Calculated properties

| Formula | Space group | Case | experiment | Method | Remark | Result |
|---|---|---|---|---|---|---|
| Nb4Ta2C3 | P-3m1, no. 164 | - | - | PET-OMAD-S (machine-learned potential) | - | elastic constant C44 52.26 GPa; Poisson's ratio (Voigt–Reuss–Hill average) 0.331; longitudinal acoustic velocity (polycrystalline average) 5.433 km/s; S-wave velocity of the polycrystalline material 2.732 km/s; θ_D from elastic constants 380.7 K |
| GeBi2Te4 | R3m, no. 160 | - | GeBi2Te4 (R-3m): volume 29.61 Å³/atom (diffraction) | rVV10 | - | atomic volume 34.8 Å^3/atom |
| MoNi3Zn2 | P4/mmm | - | - | r2SCAN+rVV10 | - | enthalpy of formation -0.17 eV atom⁻¹ |
| Au4Si | I-42m, no. 121 | -4.5% axial strain in the [110] direction | - | hybrid DFT (HSE06) | - | electronic density of states near the Fermi level (within about 0.2 eV) 0.098 states/eV per atom; uniaxial normal stress (compression negative) -2.428 GPa |
| Zn3Hg3S4Te2 | Cm, no. 8 | - | - | DFT (r2SCAN) | - | m_h* (harmonic average over directions) 0.170 m₀; highest zone-center phonon frequency of the computed cell 300.2 cm-1 |
| IrPbCsH6 | P3m1, no. 156 | - | - | DFT (LDA) | - | m_h* (harmonic average over directions) 1.330 m₀ |
| MgPb3Se4 | P4/mmm, no. 123 | - | - | hybrid DFT (HSE06) | - | atomic volume 27.6 Å^3/atom |
| AlAgPdHf | F-43m, no. 216 | at the lattice parameters of HfPdAgIn | - | r2SCAN+rVV10 | - | calculated band gap 0.00 eV |
| HfV2Pd2 | Cmcm | - | - | BLYP | doubtful: it includes the strain energy of another functional's geometry | enthalpy of formation -0.26 eV atom⁻¹ |
| Bi3GaHf2 | P-4m2, no. 115 | (001) biaxial strain, ε = -1.5% | - | DFT (r2SCAN) | - | ε_zz (z normal to the (001) plane) 0.906 % |
| AuPtAg10 | Fmmm, no. 69 | (100) biaxial strain, ε = -1.5% | - | EAM (force field) | without LO-TO splitting | highest phonon wavenumber at q = 0 (without LO–TO splitting) 185 cm-1 |
| CsC2O2 | C2/m | +2.4% uniaxial strain along [010], other dimensions held | - | DFT (PBEsol) | - | static dielectric constant 7.0 |
| 2H-VSe2 | P63/mmc | - | - | r2SCAN+D3(BJ) | - | D_calc 5.669 g/cm³; mean nearest-neighbour distance 2.488 Å; lattice parameter along the a axis 3.327 Å; lattice parameter c 12.76 Å; mean Se-site bond distance (CN = 3) 2.488 Å |
| hcp Al | P63/mmc | - | Al (Fm-3m): volume 16.60 Å³/atom (diffraction) | hybrid DFT (HSE06) | - | atomic volume 16.4 Å^3/atom |
| Hf2PbSrO6 | Imm2, no. 44 | - | - | DFT (r2SCAN) | - | m_h* (harmonic average over directions) 1.853 m₀ |
| antiperovskite AlTi3C | - | - | - | DFT (r2SCAN) | - | atomic volume 14.5 Å^3/atom |